Cs2KTiF6 (Fm-3m): calculated and measured properties

### Lattice constant a
| source | value | notes |
|---|---|---|
| lab | 9.115 Å | diffraction |
| lab | 9.12 Å | cubic elpasolite |
| PBEsol | 9.05 Å | calculated |
| r2SCAN | 9.094 Å | calculated |

### Volume
| source | value | notes |
|---|---|---|
| lab | 18.93 Å³/atom | diffraction |
| r2SCAN | 18.81 Å³/atom | calculated |
| PBEsol | 18.48 Å³/atom | calculated |
| r2SCAN-L | 18.68 Å³/atom | calculated |
| PET-OMat-S (machine-learned potential) | 19.79 Å³/atom | calculated |